First-principles data

Mg3Au [No. 223] | r²SCAN | volume: 19.1 Å3/atom [experiment: Mg3Au (P-3c1): volume = 19.96 Å³/atom (diffraction)]
Mn2WO5 [No. 2] | r²SCAN+U | enthalpy of formation: -2.17 eV atom⁻¹
Ga7Al4As11 [No. 156] | a photovoltaic cell's simulation (drift-diffusion, with HSE06's gap and AMSET on r²SCAN's bands) | PV cell efficiency (lamp illumination): 23.3 % | PV cell fill factor in lamplight: 75 % | short-circuit photocurrent normalised to incident optical power from the lamp: 474 mA/W | V_oc under lamp light: 0.66 V
TiRuO4 [No. 14] | r²SCAN | D_calc: 5.67 g/cm3 | signed distance to the hull of all other phases (positive above): 13 meV per atom | cohesive energy (E_coh): 5.97 eV atom⁻¹ | electronic density of states at the Fermi level N(E_F): 0.21 per eV per atom
MnZn3 [P63/mmc] | r²SCAN | bulk modulus B_0: 93 GPa
Ti4Mo2Mn7 [No. 166] | PBEsol | calculated band gap: 0.00 eV
PtSnO4 [P2/m] | HSE06 | calculated smallest direct gap: 1.54 eV
Zn2TiTe4 [No. 164] | r²SCAN+rVV10 (remark: the magnetic order is undecided) | net spin moment: 0.00 Bohr magnetons per atom
SrTiO2(TeO3) [No. 2] | r²SCAN | D_calc: 4.85 g/cm3 | signed distance to the hull of all other phases (positive above): 41 meV per atom | cohesive energy (E_coh): 5.41 eV atom⁻¹
LaV2Cu2 [No. 164] | r²SCAN | D_calc: 6.72 g/cm3 | signed distance to the hull of all other phases (positive above): 106 meV per atom | cohesive energy (E_coh): 4.22 eV atom⁻¹ | electronic density of states at the Fermi level N(E_F): 0.77 per eV per atom
BaHfTe2 [No. 59] | r²SCAN | volume: 35.5 Å3/atom
CuGa2AsSe2 [No. 119] | r²SCAN | bulk modulus B_0: 70 GPa